DFT results

Compound & Space group & Case & Theory & Remark & Result & experimental value \\
\hline
cubic ClCu₆ErO₈ & #225 & - & r²SCAN+U & 4f moments left out & maximum on-site magnetic moment 0.53 Bohr magnetons; spontaneous magnetization 0.24 T; absolute spin polarisation at the Fermi level 100 %; min(E_non-FM) − EFM 19 meV per magnetic atom & - \\
stannite Cu₂GeHgTe₄ & - & - & HSEsol & - & calculated Eg 0.4 eV & - \\
monoclinic silver cadmium indium selenide AgCd₂InSe₄ & #8 & - & r²SCAN+rVV10 & - & volume per atom 28 Å3/atom & - \\
Cu2HgSnTeS3 & Cm & temperature: 300, mass of: Hg, mass: 69.7 & Boltzmann equation in r²SCAN, with Hg's mass set to 69.7 & without scattering by electrons & directionally averaged κL at 300 K from the r2SCAN phonon BTE with one element's mass altered 2.51 W m-1 K-1; largest principal value of the r2SCAN BTE lattice thermal conductivity tensor at 300 K with the mass of one element artificially altered 2.81 W m-1 K-1; minimum over directions of the lattice thermal conductivity κl at 300 K from r2SCAN Boltzmann transport with mass substitution on one element 2.08 W m-1 K-1; ratio of maximum to minimum directional lattice thermal conductivity at 300 K from the Boltzmann transport equation with r2SCAN and an altered atomic mass for one element 1.35; isotopically pure average lattice thermal conductivity at 300 K (r2SCAN, BTE, one element's mass changed) 2.53 W m-1 K-1; a-axis lattice thermal conductivity κ_lat at 300 K with mass substitution on one element (r2SCAN, phonon BTE) 2.64 W m-1 K-1 & - \\
RbScS2 & P63/mmc & - & r2SCAN & - & r2SCAN phonon thermal conductivity in the a direction at 300 K from Boltzmann transport theory 5.04 W m-1 K-1; component of the lattice thermal conductivity tensor along b at 300 K (DFT-r2SCAN, BTE) 5.04 W m-1 K-1; κL along c at 300 K (r2SCAN-BTE) 3.40 W m-1 K-1; thermal-conductivity-weighted median phonon mean free path at 300 K from r2SCAN BTE calculations 17.4 nm; Tr(κL)/3 of the isotopically pure material at 300 K (BTE, r2SCAN functional) 4.52 W m-1 K-1; fractional four-phonon contribution to the inverse lifetime of heat-carrying phonons at 300 K from Boltzmann transport theory at the r2SCAN level 7.0 % & - \\
cubic B₃Ca₅N₆(100) surface & #229 & - & r²SCAN+rVV10 & - & workfunction 3.2 eV & - \\
orthorhombic silver sesquioxide & #43 & - & r²SCANh & - & ΔEf 0.1 eV per atom & formation enthalpy = 33.9 kJ/mol (298 K) \\
Ca2BiO2(AsO4) & Cmc21 & - & r2SCAN & - & volume per atom 15 Å3/atom & volume = 14.75 Å³/atom (diffraction) \\
orthorhombic Ti₃Co₃Ga intermetallic & #63 & - & anisotropic Eliashberg theory in r²SCAN & - & Tc (anisotropic Eliashberg, r2SCAN) 0.8 K & - \\
TaMoN & P4/nmm & - & r2SCAN & - & ΔEf -0.9 eV per atom & - \\
PrThPd6 & Fm-3m & - & r2SCAN & - & volume per atom 18 Å3/atom & - \\
orthorhombic LaAg₁₀Al₂ intermetallic & #69 & (011) facet & r2SCAN & - & surface energy γ 1.0 J/m² & - \\
ZrNb5C4 & C2/m & - & r2SCAN & - & intrinsic London penetration depth 79 nm; r2SCAN superconducting coherence length in the clean limit, including any spin-orbit correction 400 nm; electron–phonon coupling constant times mean square phonon energy (r2SCAN, including any spin–orbit correction) 596 meV²; Allen-Dynes logarithmic average frequency ωln (r2SCAN, any SOC correction included) 22.0 meV & - \\
hexagonal scandium cobalt silicide Sc₂Co₃Si & #194 & - & r2SCAN & - & net magnetization 0.0 Bohr magnetons per atom & - \\
BaGa4O7 & Pnma & - & HSE06 & - & calculated minimum direct band gap 4.58 eV; calculated band gap including spin-orbit coupling 4.58 eV & - \\
zircon-type lutetium vanadate & - & - & Boltzmann equation in r²SCAN & - & relative coherence contribution to the lattice thermal conductivity at 300 K (BTE, r2SCAN) 4.99 %; anisotropy factor κ_lat(max)/κ_lat(min) at T = 300 K from the BTE with the r2SCAN meta-GGA 1.21; 300 K lattice thermal conductivity (LTC) in the lowest-κ direction from r2SCAN Boltzmann transport calculations 6.44 W m-1 K-1; mean relative phonon linewidth at 300 K (BTE, r2SCAN) 2.30 %; average κL at 300 K (BTE, r2SCAN) 6.88 W m-1 K-1 & thermal conductivity = 8 W/(m K) (single crystal, along c, undoped, approximate literature average) \\
triclinic CrO₈P₂SrZn & #2 & - & r²SCAN+U & - & crystallographic density Dx 4.22 g cm⁻³; formation energy with respect to competing phases 37 meV per atom & - \\
monoclinic barium gadolinium chloride BaGdCl₅(111̄) surface & #15 & - & r2SCAN & perhaps lowered by a distortion & surface energy γ 0.2 J/m² & - \\
trigonal BaSi2 & P-3m1 & - & r2SCAN & - & crystallographic density Dx 4.17 g cm⁻³; formation energy with respect to competing phases 41 meV per atom; Fermi-level density of states 0.28 per eV per atom & density = 4.26 g/cm³ (high-pressure form, EuGe2 type) \\
monoclinic cesium silver chloride CsAgCl₄ & #15 & - & rev-vdW-DF2 & - & volume per atom 30 Å3/atom & - \\
Ba2ErSbO6 & Fm-3m & - & r²SCAN0 & - & crystallographic density Dx 7.55 g cm⁻³; formation energy with respect to competing phases -123 meV per atom & - \\
monoclinic BBaKO₃(001) surface & #12 & - & r2SCAN & may be polar & surface energy γ 0.8 J/m² & - \\
Ba3NF3 & P21/m & - & r2SCAN & - & crystallographic density Dx 5.02 g cm⁻³; formation energy with respect to competing phases 41 meV per atom; cohesive energy per atom 4.79 eV per atom & - \\
triclinic bismuth ruthenium oxide BiRuO₅ & #1 & - & HSE06 & without spin-orbit coupling & minimum vertical separation between the two lowest conduction bands near the CBM (HSE06, up to 5 eV) 0.20 eV; HSE06 mean in-plane electron mass m*∥ 1.31 m₀ & - \\